At the r2SCAN meta-GGA level, AgAu11Zn6Ga12 [P31m] shows a lattice constant a of 6.995 Å and a unit-cell parameter c of 13.17 Å.
According to r2SCAN meta-GGA, Ga(Mg) in orthorhombic TlMgKSiTe4 [I222] (1 in 4) has a lattice constant a of 7.059 Å, a b-axis length of 8.542 Å, a unit-cell parameter c of 8.633 Å, a ⟨d⟩ from the doped site to its 4 NNs of 2.790 Å and a volumetric strain based on volume per atom of -0.557 %.
According to r2SCAN meta-GGA, In(Mo) in A15 Mo3Ge [Pm-3n] (1 in 24) has a lattice constant a of 4.957 Å, a ⟨d⟩ from the doped site to its 14 NNs of 2.918 Å and a volumetric strain based on volume per atom of 1.397 %.
According to r2SCAN meta-GGA, orthorhombic ZrHfN2 [Pmmn] has a lattice constant a of 3.166 Å, a b-axis length of 5.454 Å and a unit-cell parameter c of 5.485 Å.
According to GGA-PBEsol, orthorhombic VLiF4 [Cmmm] has a lattice constant a of 6.384 Å, a b-axis length of 6.646 Å and a unit-cell parameter c of 3.059 Å.
According to r2SCAN meta-GGA, Ni(Au) (site 2 of 3) in orthorhombic SnGa3Au4Ba2 [C222] (1 in 12) has a lattice constant a of 6.667 Å, a b-axis length of 6.661 Å, a unit-cell parameter c of 10.53 Å, a ⟨d⟩ from the doped site to its 4 NNs of 2.441 Å and a volumetric strain based on volume per atom of -1.360 %.
According to r2SCAN meta-GGA, monoclinic Ge7Si3 [Cm] has a lattice constant a of 13.12 Å, a b-axis length of 3.958 Å and a unit-cell parameter c of 9.693 Å.
According to HSE06 hybrid DFT, Ge(O) (2-fold site) in palmierite-type Nb2Ba3O8 [R-3m] (1 in 32) has a lattice constant a of 6.117 Å, a unit-cell parameter c of 21.61 Å, an average distance from the dopant atom to the nearest neighboring atom of 2.508 Å and a volumetric strain based on volume per atom of 2.619 %.
According to r2SCAN meta-GGA, Zn substituting for Al in Mn2CoAl [F-43m] (25% Zn) (remark: doubtful: the run may have ended in a false, metastable or unconverged electronic or spin state) has a lattice constant a of 5.883 Å, a ⟨d⟩ from the doped site to its 8 NNs of 2.547 Å and a volumetric strain based on volume per atom of -1.194 %.
According to r2SCAN meta-GGA, La3Ga3Ge [Imm2] has a lattice constant a of 4.220 Å, a b-axis length of 4.534 Å, a unit-cell parameter c of 19.08 Å, a density ρ of 6.353 g/cm^3, a mean nearest-neighbour distance of 2.829 Å and a min. internuclear distance of 2.505 Å.
According to r2SCAN meta-GGA, KFeAlH6 [C2] has a lattice constant a of 4.294 Å, a b-axis length of 7.436 Å, a unit-cell parameter c of 5.834 Å, a density ρ of 2.281 g/cm^3, a mean nearest-neighbour distance of 1.706 Å and an avg. distance from Al to its 6 NNs of 1.792 Å.
At the r2SCAN meta-GGA level, Sn(Al) in hexagonal aluminum diboride [P6/mmm] (1 in 8) shows a lattice constant a of 3.016 Å, a unit-cell parameter c of 3.420 Å, a ⟨d⟩ from the doped site to its 12 NNs of 2.531 Å and a volumetric strain based on volume per atom of 6.281 %.
At the r2SCAN meta-GGA level, tetragonal Ta2VSi2 [P4/mbm] shows a lattice constant a of 6.460 Å, a unit-cell parameter c of 3.554 Å, a density ρ of 10.50 g/cm^3, a mean nearest-neighbour distance of 2.475 Å and an avg. distance from V to its 4 NNs of 2.531 Å.
According to r2SCAN meta-GGA, Ag(Si) in pyrite-type SiN2 (1 in 16) has a lattice constant a of 4.476 Å, a ⟨d⟩ from the doped site to its 6 NNs of 2.061 Å and a volumetric strain based on volume per atom of 2.450 %.
At the r2SCAN meta-GGA level, orthorhombic Ni2SrSi [Pmmn] shows a lattice constant a of 3.992 Å, a b-axis length of 6.480 Å and a unit-cell parameter c of 5.674 Å. When it is measured, a = 4.03, b = 6.512, c = 5.684 Å (X-ray diffraction, on the paper's own axes).
At the GGA-PBEsol level, Gd(Zr) in Th3P4-type zirconium(IV) nitride (1 in 12) shows a lattice constant a of 6.746 Å, a ⟨d⟩ from the doped site to its 8 NNs of 2.411 Å and a volumetric strain based on volume per atom of 1.926 %.